Computed values

spline MEAM (force field) predicts that Si (Ia-3) (+3.6% shear strain between [001] and [110]) has an energy relative to the unstrained structure of 6.472 meV per atom and a shearing stress (τ) of 3.223 GPa.
MN15 predicts that 4H-ZnS (P63mc, no. 186) has a calculated Eg^dir of 4.914 eV. In experiments on ZnS (P63mc), the band gap is 3.85 eV (4H).
PET-OMat-S (machine-learned potential) gives orthorhombic In2Au4SbBi (Fmmm, no. 69) a frequency of the lowest Γ-point optical mode (negative values denote imaginary frequencies) of 23.80 cm^-1.
PBEsol gives CdHgZn2Se4 (P-42m) (on the lattice of CdHgZn2S4) (remark: doubtful) an orientationally averaged electronic relative permittivity εr,∞ of 8.693 and a directionally averaged long-wavelength refractive index of 2.948.
HSE06 gives trigonal RbGaSbH (P3m1, no. 156) a calculated Eg^dir of 1.357 eV.
r2SCAN predicts that monoclinic ordered W0.5Mo0.5Al (Pm, no. 6) has an electron-phonon coupling parameter of 0.465 and an electron mean free path λ (300 K) of 5.929 nm.
r2SCAN+D3(BJ) gives trigonal Sb4Se4BrCl3 (P3m1, no. 156) (-1.2% uniaxial deformation along [1-100]) a cell parameter a of 7.920 Å, a lattice constant c of 6.248 Å, a density of 4.799 g/cm³, an avg. NN distance rNN of 2.787 Å, a minimum distance from Sb to its nearest neighbors of 2.732 Å and a longest Sb–X distance (X = first-shell neighbor) of 3.019 Å.
HSE06 predicts that monoclinic Be2CdSe3 (Cc, no. 9) has an average nearest-neighbor distance around Cd (CN = 4) of 2.618 Å.
r2SCAN50+SOC predicts that monoclinic SrCa2PbTe3Se (Pm, no. 6) has a calculated bandgap energy of 4.19 eV.
r2SCAN+D3(BJ)-ATM predicts that rhombohedral Hf2ZnN (R-3m, no. 166) (under biaxial strain of +1.2% in the (0001) plane) (remark: doubtful) has an average Fermi velocity of 5.006 10⁵ m/s.
HSEsol gives CuAu-ordered CuInS2 (P-4m2) a volume per atom of 20.8 Å³ per atom. As measured, CuInS2 (I-42d) has a volume of 21.22 Å³/atom (diffraction).
PBEsol predicts that tetragonal CaPt2GaSi (I4mm, no. 107) has a frequency of the lowest Γ-point optical mode (negative values denote imaginary frequencies) of 84.93 cm^-1.